| Compound | Symmetry | System | Functional | Remark | Result | measured |
|---|---|---|---|---|---|---|
| (100)-oriented MgBeSn2As4 surface | I-4, tetragonal | slab thickness = 5.8 Å | DFT-HSE06 | - | theoretical band gap 1.00 eV | - |
| YNi2Cu4 | - | (101) film, about 8 Å thick (on the ordered crystal's own axes) | DFT-r2SCAN | - | theoretical band gap 0.00 eV | - |
| CaNb3O8 | Cm, monoclinic | - | DFT-r2SCAN | - | volume 14.4 Å³ per atom | - |
| W4Ni9 | R-3m, rhombohedral | - | MEAM (force field) | doubtful: it relaxed to a cell whose proportions differ from the given one's by over 8% | elastic constant C44 241.4 GPa; Poisson's ratio (Hill average) -0.121; longitudinal speed of sound in a polycrystal 7.874 km/s; transverse speed of sound in a polycrystal 5.861 km/s; elastic Debye temperature 810.1 K | - |
| (100)-oriented Bi2O2Se surface | C2/c, monoclinic | slab thickness = 8.3 Å | DFT-r2SCAN | - | surface energy 0.20 J/m² | - |
| antifluorite Mg2Ge | Fm-3m, cubic | S-on-Ge substitution (S_{Ge}), 25% S substitution | DFT-PBEsol | - | theoretical gap between filled and empty levels 0.000 eV | - |
| HfMoN | P3m1, trigonal | C-on-N substitution (C_{N}), sublattice concentration 1/9 | SCAN+rVV10 | - | density of states within about 0.4 eV of the Fermi level 0.350 states/eV per atom | - |
| Y6AuAg5 | P2/m | - | PET-OMat-S (machine-learned potential) | - | bulk modulus 66 GPa | - |
| HgZn3STe3 | Amm2 | - | DFT-PBEsol | without LO-TO splitting | highest zone-center phonon 277 cm⁻¹ | - |
| BaNi3Zn2 | P6/mmm | - | DFT (LDA) | doubtful: it includes the strain energy of another functional's geometry | formation energy -0.11 eV per atom | - |
| InGa6Sb7 | Cm, monoclinic | neutral vacant Sb site (Va_{Sb}) (site 7 of 7), 42-atom simulation cell, with respect to the elemental phases | DFT-PBEsol | doubtful: it relaxed to a cell whose proportions differ from the given one's by over 8% | formation energy 2.61 eV | - |
| Mg2Cd2TeS3 | Cm | - | DFT-r2SCAN | doubtful | hole mass (harmonic mean over directions) 0.481 m_e | - |
| O3-CoO2 | - | sheet, 4L | DFT (LDA) | - | magnetic moment 0.26 μB per atom | - |
| CaCu2Al2 | I4/mmm | - | DFT-r2SCAN | doubtful | density of states within about 0.2 eV of the Fermi level 0.424 states/eV per atom | - |
| AlPSe3 | R3, rhombohedral | sheet, layer number N = 1 | r2SCAN+D3(BJ) | - | formation energy -0.39 eV per atom | - |
| ZnBF5 | C2/c | - | DFT-HSE06 | - | lattice constant a 7.041 Å; lattice constant b 8.195 Å; lattice constant c 7.124 Å | - |
| (100)-oriented MgZn2S2Se surface | Imm2, orthorhombic | slab thickness = 5.8 Å | r2SCAN+D3(BJ) | - | electron affinity 3.19 eV | - |
| La2Ni2Zn | C2/m, monoclinic | - | HSE12 | - | theoretical band gap 0.00 eV | - |
| Cu2CdSiS3Se | Cm | (010) surface, 7.7 Å film | DFT-HSE06 | - | theoretical smallest direct gap 2.650 eV | - |
| Dion–Jacobson CsBa2Nb3O10 | - | neutral vacant O site (Va_{O}) (site 4 of 4), supercell size: 32 atoms | DFT-PBEsol | doubtful: the moment doesn't fit the electron count, so bands are partly filled on this k-mesh | theoretical widest gap near the Fermi level 1.514 eV; theoretical gap between filled and empty levels 0.000 eV | CsBa2Nb3O10 (P4/mmm): optical gap 3.25 eV (with about 10% of Ba₃Nb₅O₁₅ in the sample, at an unstated temperature, by diffuse reflectance, on a powder) |
| Ag2AlF5 | - | (010) film, film thickness ~14 Å, plane indexed on the ordered lattice, Br replacing the outermost F atoms | DFT-r2SCAN | - | ionization energy 6.78 eV | - |
| YIr4Ga6 | I-42m | - | DFT (LDA) | doubtful: it includes the strain energy of another functional's geometry | formation energy -0.47 eV per atom | - |
| Rb2NaRhF6 | Fm-3m | (110) surface, 9.0 Å film | HISS | - | theoretical band gap 5.27 eV | - |
| CdZn5Te6 | R3, rhombohedral | neutral vacant Te site (Va_{Te}) (site 3 of 4), 24-atom simulation cell, with respect to the elemental phases | PET-MAD-S 1.6 (machine-learned potential) | - | formation energy 3.42 eV | - |
| BeCdHgS3 | P3m1, trigonal | - | DFT-HSE06 | - | theoretical smallest direct gap 1.870 eV | - |
| La2W3O12 | C2/c | - | DFT-r2SCAN | - | onset of strong absorption (10 per μm) 4.490 eV; reflectance at 589 nm 13.12 %; refractive index at 589 nm 2.136; extinction coefficient at 589 nm 0.000; refractive index at 193 nm 2.021; extinction coefficient at 193 nm 1.158 | - |
| Sr3SiO5 | P4/ncc, tetragonal | H-on-O substitution (H_{O}) (5-fold site), sublattice concentration 1/20 | DFT-HSE06 | - | lattice constant a 7.060 Å; lattice constant c 10.84 Å; mean distance from the doped site to its 5 nearest neighbours 2.543 Å; change in volume per atom 1.615 % | - |
| RhSb | - | (001) film, ca. 10 Å thick, outermost antimony exchanged for bismuth | TM | - | work function 4.21 eV | - |
| Ge3SiC | Cm | (010) surface, 3.7 Å film | optB88-vdW | doubtful: it includes the strain energy of another functional's geometry | surface energy 0.80 J/m² | - |
| K3Na2I5 | Immm | (010) surface, 6.8 Å film | DFT-r2SCAN | - | electron affinity 1.41 eV | - |
| Na4InRh3Se8 | R-3m | - | PET-OMat-S (machine-learned potential) | - | shear modulus (Hill average) 25.13 GPa; Young's modulus (Hill average) 64.49 GPa; elastic constant C11 108.8 GPa; elastic constant C12 34.30 GPa; elastic constant C13 29.01 GPa; elastic constant C33 61.71 GPa | - |
| (100)-oriented ordered HgS0.4Te0.6 surface | I-4m2, tetragonal | slab thickness = 8.9 Å | DFT-PBEsol | doubtful: the cells may differ in a second way, such as a distortion that only some of them made, so their differences needn't come from the stated change | ionization energy 4.99 eV | - |